Benchmark for Mn4SiO4(TeO3)Br2 (P21/m)

### Volume
| source | value | notes |
|---|---|---|
| r2SCAN+U+rVV10 | 15.22 Å³/atom | calculated |
| expt. | 15.41 Å³/atom | 293 K, diffraction |